DFT results

formula; space group; system; method; remark; computed energy gap [eV]; experiment
Au7Cu; Fmmm; -; TM; -; 0.00; -
Hf2Pt2GaBi; P-4m2; -; DFT-HSE06; -; 1.01; -
MoIrRu3Ni3; P-4m2; -; DFT-PBEsol; -; 0.00; -
Ni3AgSb2Bi; Cm; +0.75% uniaxial strain along [001]; DFT-PBEsol; -; 0.00; -
lutetium monosulfide (LuS); P63/mmc; -; BEEF-vdW; -; 0.00; -
CdHgZn2Te4; Pm; +2.4% biaxial strain in the (001) plane; r2SCANh; -; 1.06; -
C8H16N2O8S2; P-1; at 3 GPa; rVV10; doubtful: the cell isn't fully relaxed; 2.90; -
Li2MgCl4; Cmmm; -; rSCAN; -; 6.71; -
Pd3TaTeSe7; Pm; -2.4% uniaxial strain along [001]; HSE06+D3(BJ); -; 0.00; -
pyrite-type platinum dioxide; -; -; mBEEF; doubtful: so small a gap may close between the k-points; 0.04; PtO2 (P-3m1): band gap = 1.3 eV (film, optical)
NaGaBi; C2/m; -; PBEsol+D3(BJ); -; 0.00; -
Rb3ReO4; Imm2; on the lattice of Cs3ReO4; HSEsol; -; 2.89; -
MgPb3TeSe3; P1; on the lattice of MgCd3TeSe3; DFT-HSE06; -; 0.41; -
SrInGaO4; Imma; -; N12; -; 2.04; -
HfTiS3Se; Cm; +3.6% shear strain between [001] and [010]; GW (G0W0@HSE06); -; 1.11; -
SrAu2GeS2Se2; P21212; -; rSCAN; -; 1.51; -
MgHgCdS3; P3m1; -; HSE06@PBE; -; 1.71; -
CePdAs2; P4/nmm; -; HISS; -; 0.00; -
InAlPAs; Pmm2; -; TPSSh; -; 1.78; -
niningerite (magnesium sulfide); -; -; GW (G0W0@PBE); -; 4.22; -
Mn4GaC2As; P-6m2; spins ferromagnetic; BEEF-vdW; -; 0.00; -
rhenium hexachloride (ReCl6); P-31m; +2% biaxial strain in the (0001) plane, other dimensions held; TASK; -; 0.00; -
Hf2NbSe3Te3; P3m1; -1% biaxial strain in the (0001) plane; DFT-HSE06; -; 0.00; -
silicon tetrafluoride (SiF4); C2/c; on the lattice of GeF4; evGW0@PBEsol; -; 13.60; -
SrCaY4O8; Amm2; +2.4% biaxial strain in the (001) plane; DFT (LDA); -; 3.12; -
CsCrSO6; P312; on the lattice of CsMoSO6; DFT-HSE06; -; 1.52; -
ordered MnSe0.75S0.25; P-43m; on the lattice of Mg4Se3S; DFT (LDA); -; 0.00; -
UZn2P2O10; C2/m; -; DFT-HSE06; -; 3.99; -
NbMnRuGa; F-43m; -; DFT (LDA); -; 0.00; -
Mn3Si2Te6; P-31c; at 1.5 GPa; DFT-HSE06; not the ground state; 0.00; -
MoCo3; P-6m2; -; HSE12s; -; 0.00; -
Ca2AgPt3; R-3m; -; DFT-HSE06; -; 0.00; -